Task: estimate the r2SCAN result for a neutral rhodium antisite on the calcium site (Rh_Ca) in Rh2Ca (Fd-3m) (24-atom host supercell, Ca-rich regime).
Answer: energy of formation 3.38 eV

Q: What does PBE give for a film, in (110) orientation, of elemental iron (Fe) (~8 Å thick)?
A: The workfunction is 4.79 eV.

Q: What does PET-OMat-S+D3(BJ) (machine-learned potential) give for a sheet of Bi2InSbTe6 (Cm) (1 layer)?
A: The cleaving energy is 0.40 J/m².

Task: estimate the MACE-MPA-0 (machine-learned potential) result for Be substituting for Al in Ga3AlAs4 (Amm2) (1 in 4).
Answer: substitutional energy 0.64 eV

Task: estimate the PBE result for Al3GaN4 (100) (Pmn2_1) (film 4.7 angstroms in thickness).
Answer: E_vac − E_VBM 5.44 eV

Task: estimate the rev-vdW-DF2 result for a film, in (001) orientation, of NbTa2Ge6 (~14 Å slab cut parallel to {0001} of the hexagonal parent structure, with Ti occupying the outermost Ta sites).
Answer: computed band gap 0.00 eV

Task: estimate the PBEsol result for SnSi5 (11-20) (P3m1) (4.0 Å film with H-terminated surfaces).
Answer: E_vac − E_VBM 5.05 eV

Q: What does rev-vdW-DF2 give for zinc substituting for aluminum (Zn_Al) (next to 8 Al and 4 Nb) in Al6NbTi (P4/mmm) (substituted fraction x = 1/24)?
A: The density of states within about 0.4 eV of the Fermi energy is 0.365 states/eV per atom.

Q: What does RPBE give for a two-dimensional crystal of FeCr2InO4Cl4 (remark: not the ground state)?
A: The net magnetization is 0.89 Bohr magnetons per atom.

Task: estimate the PBEsol result for MoGeSi (110) (I4mm) (film 6.9 angstroms in thickness).
Answer: density of states within about 0.2 eV of the Fermi energy 0.732 states/eV per atom

Q: What does LDA give for Al substituting for Sn in PbSnF4 (C2221) (1 in 4) (remark: doubtful: it includes the strain energy of another functional's geometry)?
A: The substitutional energy is -2.28 eV.

Q: What does revTPSS give for gold substituting for nickel (Au_Ni) in CdI2-type nickel(IV) oxide ((0001)-oriented, in-plane biaxial strain of -0.5%, 1 of 9 sites doped)?
A: The computed widest band gap in the vicinity of the Fermi level is 1.009 eV and the computed HOMO-LUMO gap is 0.000 eV.

Q: What does PBEsol+SOC give for MoTi3ZrHfN6 (Cm)?
A: The density of states within about 0.4 eV of the Fermi energy is 0.410 states/eV per atom.

Q: What does PBEsol give for AlBP2 (100) (C2/m) (film 17.6 angstroms in thickness)?
A: The mean nearest-neighbour distance is 2.005 angstrom, the slab thickness between the outermost nuclei is 15.84 angstrom and the shortest interatomic contact is 1.905 angstrom.

Q: What does HSE03 give for Ga3InN4 (P3m1)?
A: The computed widest band gap in the vicinity of the Fermi level is 1.494 eV and the computed HOMO-LUMO gap is 1.494 eV.
When Ga3InN4 (alloy, P63mc) is measured, the band gap is 2.55 eV (film, 105 nm, 295 K, optical transmission).

Q: What does LDA give for sodium substituting for silver (Na_Ag) in chalcopyrite silver gallium disulfide (substituted fraction x = 1/8)?
A: The lattice constant a is 5.637 angstrom, the cell length c is 10.43 angstrom, the average distance from the dopant site to its 4 nearest neighbors is 2.572 angstrom and the change in average atomic volume is 0.965 %.

Task: estimate the MACE-MPA-0 (machine-learned potential) result for a neutral vacant indium site (Va_In) (next to 2 N and 2 P) in In3NPAs (Imm2) (30-atom simulation cell, with respect to the elemental phases).
Answer: energy of formation 2.47 eV

Task: estimate the r2SCAN result for ZrHfSc3YO10 (Cm).
Answer: ΔEf -3.86 eV/atom

Task: estimate the PBE+rVV10L result for a two-dimensional crystal of Nb2Ta2SeS3Te4.
Answer: density of states within about 0.4 eV of the Fermi energy 0.642 states/eV per atom

Task: estimate the HSE06 result for Al5P4As (100) (I-4) (film 8.8 angstroms in thickness).
Answer: E_vac − E_VBM 5.65 eV

Q: What does r2SCAN give for KCrO2 (C2/m)?
A: The lattice constant a is 5.253 angstrom, the b lattice parameter is 3.055 angstrom and the cell length c is 6.214 angstrom.

Q: What does PBE+D3(BJ)+U give for ZnMgSe2 (P3m1)?
A: The V/N is 24.0 Å3/atom.

Q: What does HSE06@PBE give for B2 muriate of potash (110) (film 16.3 angstroms in thickness)?
A: The electron affinity χ is 1.08 eV.
When KCl (Fm-3m) is measured, the electron affinity is 0.4 eV.

Q: What does MACE-MPA-0 (machine-learned potential) give for InAlO3 (R3c)?
A: The V/N is 10.6 Å3/atom.

Task: estimate the HSE06@PBE result for a neutral aluminum antisite on the gallium site (Al_Ga) in β-AlGaO3 (C2/m) (30 atoms/cell).
Answer: computed widest band gap in the vicinity of the Fermi level 4.908 eV and computed HOMO-LUMO gap 4.908 eV
Experimentally, AlGaO3 (alloy, R-3c) has a band gap of 6.45 eV (film, XPS energy-loss onset).

Q: What does r2SCAN give for the (11-20) surface of γ-MoC (P-6m2) (7.3 Å film)?
A: The E_surf is 3.56 J/m².

Q: What does PBEsol give for the (001) surface of C49 TiSi2 (Cmcm) (3.6 Å film) (remark: doubtful)?
A: The density of states within about 0.2 eV of the Fermi energy is 0.673 states/eV per atom.

Q: What does PBE+D3(BJ) give for Sb4S3Te3 (Cm)?
A: The electron band mass is 0.29 m₀.

Task: estimate the PET-OMAD-S (machine-learned potential) result for aluminum substituting for hafnium (Al_Hf) in HfTiSe4 (P-3m1) (substituted fraction x = 1/4) (remark: doubtful: it includes the strain energy of another functional's geometry).
Answer: substitutional energy 2.34 eV

Task: estimate the r2SCAN+D3(BJ) result for MoW2S3Se3 (Cm).
Answer: ΔEf -0.82 eV/atom

Q: What does r2SCAN give for B2 RuTi (Pm-3m) (remark: doubtful: it includes the strain energy of another functional's geometry)?
A: The ΔEf is -0.83 eV/atom.
As measured, it has a formation enthalpy of -154 kJ/mol (calorimetry).

Task: estimate the rev-vdW-DF2 result for FeMnTe2 (P-4m2).
Answer: lattice constant a 3.650 angstrom, cell length c 6.470 angstrom, density ρ 7.051 g/cm³, mean nearest-neighbour distance 2.573 angstrom and mean layer spacing 6.470 angstrom